Calculated properties

## TiMoRu2 (P4/mmm, #123), under uniaxial strain of +1% in the [001] direction
PET-OMAD-S (machine-learned potential) results
strain energy per atom: 0.943 meV per atom
applied uniaxial stress (σ > 0 for tension): 2.082 GPa

## In4As3Sb (Amm2, #38)
PBEsol+D3 results
volume: 29.7 Å^3/atom

## Nb3Ta3Al2 (R32, #155), fixed Nb3Mo3Al2 cell
DFT-PBEsol results
average nearest-neighbor distance: 2.587 Å
average nearest-neighbor distance at the 14-coordinate Ta site: 2.921 Å

## BiSbTe3 (Cm, #8)
DFT (LDA) results
remark: doubtful: it includes the strain energy of another functional's geometry
E_form: -0.11 eV atom⁻¹

## Zr2NiP (P2_1/m, #11), biaxial ε_∥ = +2.4%, (001) plane
DFT-r2SCAN results
DOS within ~0.2 eV of E_F: 0.716 states/eV per atom

## Cd2SeTe (R-3m, #166), biaxial ε_∥ = +2.4%, (0001) plane
rSCAN results
DOS within ~0.2 eV of E_F: 0.245 states/eV per atom
mean Fermi velocity ⟨v_F⟩: 3.903 10⁵ m/s

## C-type Gd2O3
DFT-PBEsol results
net spin moment: 2.80 μ_B/atom

## TaNbSe5 (Pmm2, #25)
DFT-r2SCAN results
hole conductivity effective mass (directional harmonic mean): 0.871 m_e

## Ca3SiSe (Imma)
DFT-HSE06 results
calculated smallest direct gap: 0.921 eV

## NaAg7O4 (R-3m, #166)
MACE-MPA-0 (machine-learned potential) results
shear modulus (VRH average): 3.25 GPa
VRH Young's modulus: 9.56 GPa
elastic constant C11: 53.67 GPa
elastic constant C12: 48.88 GPa
elastic constant C13: 52.48 GPa
elastic constant C33: 67.54 GPa

## BaAl2SnO6 (R32, #155), under an applied pressure of 3 GPa
rigid-ion Morse (force field) results
volume: 10.9 Å^3/atom

## L12 YAl3 (Pm-3m)
PET-OMat-S (machine-learned potential) results
lowest zone-center optical phonon frequency (negative if imaginary): 166.3 1/cm

## ZnS (P6_3/mmc, #194)
DFT-PBE results
lowest zone-center optical phonon frequency (negative if imaginary): 17.08 1/cm

## V2SSe3 (P3m1, #156), fixed W2SSe3 cell
DFT-r2SCAN results
net spin moment: 0.32 μ_B/atom

## ZrPtS4 (P2/m), +2% uniaxial strain along [010], other dimensions held
PBE+D3(BJ) results
remark: doubtful: the result may have an error that comes from the set-up or the analysis
electron effective mass: 0.43 m_e

## GaAlP2 (P3m1), -3% uniaxial strain along [11-20]
DFT-r2SCAN results
volume: 20.1 Å^3/atom

## PbCdSe2 (Cm, #8)
mBJ results
calculated bandgap: 0.74 eV

## TiSn3O6 (P4/mmm, #123), fixed TiPb3O6 cell
DFT-PBEsol results
hole conductivity effective mass (directional harmonic mean): 0.415 m_e

## CdPbAs2 (P-4m2, #115), under an applied pressure of 2 GPa
DFT-PBE results
unit cell dimension a: 4.407 Å
cell parameter along the c axis: 6.144 Å
density: 6.531 g/cm³
average nearest-neighbor distance: 2.660 Å

## Li2AuSb (F-43m)
DFT (LDA) results
volume: 16.9 Å^3/atom
experiment: volume = 16.71 Å³/atom (diffraction)

## NaSrP (P-62m), -1% biaxial strain in the (0001) plane
DFT-PBE results
unit cell dimension a: 7.622 Å
cell parameter along the c axis: 4.519 Å
density: 3.103 g/cm³
average nearest-neighbor distance: 3.006 Å
shortest Na–neighbor distance in the first coordination shell: 2.916 Å
d_max from Na to its first coordination shell: 3.559 Å

## InAlN2 (P3m1), +1% biaxial strain in the (0001) plane
DFT-PBE results
electron effective mass: 0.13 m_e

## Y2ZnCrO6 (P2_1/c, #14)
PBE+U results
volume: 11.4 Å^3/atom

## BeGa2O4 (P2_1/m, #11), biaxial ε_∥ = +2.4%, (001) plane
DFT-PBE results
volume: 11.9 Å^3/atom

## double perovskite Cs2NaScCl6
vdW-DF2 results
volume: 30.3 Å^3/atom

## IrPtGeSi (P2_1/m, #11), uniaxial strain ∥ [010]: -4.5%, transverse dimensions constant
RPBE results
DOS within ~0.2 eV of E_F: 0.186 states/eV per atom

## CoRuSn4 (P4/mmm)
RPBE results
DOS within ~0.2 eV of E_F: 0.820 states/eV per atom
shear modulus (VRH average): 36.46 GPa
VRH Young's modulus: 97.51 GPa
elastic constant C11: 147.5 GPa
elastic constant C12: 78.55 GPa
elastic constant C13: 72.07 GPa

## In2GaAl3P6 (Cm, #8)
GFN1-xTB (tight binding) results
K_0: 70 GPa

## ScSn2 (Fd-3m, #227)
LAK results
DOS within ~0.2 eV of E_F: 1.122 states/eV per atom

## AgInI2, isolated sheet, ε = +1.6% along the shortest lattice translation, zero transverse strain
DFT-PBE results
calculated smallest direct gap: 2.288 eV

## Na2SO (P31m, #157), biaxial ε_∥ = +1%, (0001) plane
MACE-MPA-0 (machine-learned potential) results
strain energy per atom: 0.779 meV per atom
direction-averaged in-plane stress σ_ip (positive for tension): 0.682 GPa

## YSi2VO8 (I-4m2, #119), fixed InSi2VO8 cell
DFT (LDA) results
hole conductivity effective mass (directional harmonic mean): 2.091 m_e